First-principles data

| crystal | symmetry | case | functional | remark | result | observed |
|---|---|---|---|---|---|---|
| ScHSSe | Cmc2_1 | biaxially strained by +3% in the (010) plane, cell otherwise fixed | r²SCAN+rVV10 | - | strain energy E_s 13.30 meV per atom; average in-plane normal stress (+ tensile, − compressive) 3.140 GPa | - |
| Au7Si | Fm-3m | - | LDA | doubtful: it includes the strain energy of another functional's geometry | formation energy 0.06 eV per atom | - |
| Cu2ThAs2 | P-3m1 | - | r²SCAN | doubtful: the cell is unstable against strain in DFT | bulk modulus B_0 102 GPa | - |
| spinel CdCr2S4 | Fd-3m | - | MACE-MPA-0 (machine-learned potential) | - | volume 19.6 Å³/atom | volume 19.05 Å³/atom (diffraction) |